Calculated properties

At the DFT (PBEsol) level, BiGaS₃ (No. 161) (0.5 GPa) shows a reciprocal of the direction-averaged inverse hole effective mass of 0.491 m_e, an elastic modulus C11 of 101.3 GPa, an elastic modulus C12 of 77.34 GPa, an elastic modulus C13 of 34.18 GPa and an elastic modulus C33 of 70.05 GPa.
According to PET-MAD-S 1.6 (machine-learned potential), Al₃Te₄ (No. 227) has an average volume per atom of 28.3 Å^3/atom.
According to PET-OMat-S (machine-learned potential), Li₂MnCl₄ (No. 65) has an arithmetic mean of the Voigt and Reuss shear moduli of 12.24 GPa and a VRH Young's modulus of 31.28 GPa.
At the rev-vdW-DF2 level, SnGeSe₂ (No. 31) (-2.25% (010) biaxial strain, out-of-plane dimension fixed) shows an E_strain of 8.273 meV atom⁻¹ and a direction-averaged in-plane stress σip (positive for tension) of -2.373 GPa.
At the bond-order (force field) level, Cd₂ZnTe₃ (No. 44) (+1.5% [001] uniaxial strain) shows a lowest zone-centre optic mode frequency (negative when imaginary) of 60.43 cm⁻¹.
According to LDA (VWN), CdI₂ (No. 137) (remark: doubtful) has a reciprocal of the direction-averaged inverse hole effective mass of 0.654 m_e.
At the DFT (PBEsol) level, Ca2ZnO2Cl2 (I4/mmm) (at 5 GPa) shows an average volume per atom of 15.1 Å^3/atom.
According to MACE-MPA-0 (machine-learned potential), cubic Laves phase ScIr₂ (biaxially strained by +0.8% in the (110) plane) has an E_strain of 2.162 meV atom⁻¹ and a direction-averaged in-plane stress σip (positive for tension) of 2.540 GPa.
According to DFT-LDA, CeCu₂Ge₂ (No. 139) (biaxially strained by +2.25% in the (001) plane) (remark: doubtful) has a density of states within about 0.2 eV of the Fermi energy of 1.390 states/eV per atom and a spin polarization around the Fermi energy of 70.64 %.
According to MACE-MPA-0 (machine-learned potential), Ba2BiTaO6 (R-3) has an average volume per atom of 16.3 Å^3/atom.
At the DFT (PBEsol) level, Pb₂GeSiO₈ (No. 35) shows an a of 6.527 Å, a lattice constant b of 6.553 Å, a c-axis length of 6.238 Å, a D_calc of 8.005 g cm⁻³ and an average nearest-neighbor distance of 1.892 Å.
According to DFT-LDA, WP (No. 187) has an E_f of -0.52 eV per atom.
At the MACE-MPA-0 (machine-learned potential) level, Bi₂FeAlO₆ (No. 146) (+2.25% strain along the [0001] axis, no transverse cell relaxation) (remark: not the ground state) shows an E_strain of 3.075 meV atom⁻¹ and a σ (uniaxial, tension positive) of 3.434 GPa.
According to DFT-LDA, beta-quartz SiO₂ has an E_f of -3.14 eV per atom. Experimentally, SiO2 (quartz α) has a formation enthalpy of -910.9 kJ/mol.
At the PET-OMat-S (machine-learned potential) level, In₂B₃As₂Sb₃ (No. 8) shows an average volume per atom of 21.2 Å^3/atom.
At the r2SCAN meta-GGA level, BiFeO₃ (No. 12) (remark: not the ground state; doubtful) shows an average volume per atom of 12.4 Å^3/atom. Experiment gives BiFeO3 (R3c) a volume of 12.36 Å³/atom (296 K, diffraction).
At the revPBE+D3(BJ) level, KNaMgF₄ (No. 107) shows a theoretical lowest direct bandgap of 6.698 eV.
According to DFT (PBE), BaCaHfSnO₆ (No. 216) has a theoretical E_gap of 3.94 eV.
According to r2SCAN meta-GGA, AlB₄N₅ (No. 42) has a theoretical E_gap of 3.21 eV.
At the rVV10 level, Pb₂TiSnO₆ (No. 99) (-2% [110] uniaxial strain) shows an a of 3.864 Å, a c-axis length of 9.738 Å, a D_calc of 7.734 g cm⁻³, an average nearest-neighbor distance of 2.065 Å, a shortest center-to-vertex distance in the Sn coordination polyhedron of 1.971 Å and a distance from Sn to its farthest first-shell neighbor of 2.072 Å.
According to DFT-LDA, face-centered cubic Ge (1.5 GPa) has an average volume per atom of 17.8 Å^3/atom. When Ge (Fd-3m) at ambient pressure is measured, the volume is 22.64 Å³/atom (298 K, diffraction).
According to DFT-LDA, cubic CsNbO₃ has an average volume per atom of 13.4 Å^3/atom. Experiment gives CsNbO3 (P21/c) a volume of 18.67 Å³/atom (diffraction).
At the r2SCAN meta-GGA level, PbTe (Cmcm) shows a reciprocal of the direction-averaged inverse hole effective mass of 0.179 m_e. When PbTe (halite, Fm-3m) is measured, the hole mass is 0.14 m_e (density-of-states).
At the DFT (PBE) level, a 2D slab of AuI (remark: doubtful) shows an average nearest-neighbor distance of 2.651 Å, an a of 5.990 Å, a lattice constant b of 6.795 Å and a mean distance d_avg of the 2 nearest atoms from the I site of 2.651 Å.